First-principles data

According to HSE06 hybrid DFT, a defect pair of F replacing O and the La vacancy in A-lanthanum sesquioxide (remark: F_O–v_La can rearrange into a lower defect) has a metastable transition level above valence band (-1/-2) of 0.89 eV and a metastable transition level below conduction band (-1/-2) of 4.42 eV.
At the HSE06 hybrid DFT level, a defect pair of Sn replacing Hf and Zr replacing Hf in baddeleyite-type hafnium(IV) oxide shows a binding energy (positive if they attract) (Fermi level at the host's own trapped hole's level) of -0.05 eV, a binding energy (positive if they attract) (Fermi level at mid-gap) of 0.00 eV, a binding energy (positive if they attract) (Fermi level at the conduction band's bottom) of -0.05 eV and a binding energy (positive if they attract) (between neutral defects) of 0.00 eV.
At the r2SCAN meta-GGA level, the neutral O vacancy in cubic Ba2GaTaO6 (barium gallium tantalum oxide) (No. 225) (μ_O at the O-rich limit) shows a formation energy of 5.90 eV.
At the r²SCAN with HSE06 band edges level, In replacing Zn in triclinic RbZn2(HPO4)(PO4) (No. 2) (2i site at (0.31, 0.39, 0.89), under the growth conditions most favorable for the defect) shows a formation energy with Fermi level in mid gap of 1.14 eV.
According to r²SCAN+rVV10, CrSbS3 (P21/m) has an exfoliation energy of 17.6 meV/Å², an exfoliation energy of 42 meV/atom and an exfoliation energy from a better stacking of 18.2 meV/Å².
At the r2SCAN meta-GGA level, Bi2Ir2O7 (Fd-3m) shows a theoretical band gap with spin-orbit coupling of 0.00 eV. Experimentally, it has a band gap of 0 eV (a metal, no gap).
At the r2SCAN meta-GGA level, a random alloy of Co2Fe0.25V0.75Al (Fm-3m) shows a mixing energy of 8.4 meV/atom, an interaction parameter of 0.179 eV per shared site, a net spin moment of 0.69 μB/atom, a density of 7.04 g/cm³ and a volume above Vegard's law of 0.1 %.
At the r2SCAN meta-GGA level, the (100) surface of Zn2AlO2N (Cmc21) (ending in ZnO over AlN) shows a surface energy of 0.97 J/m2.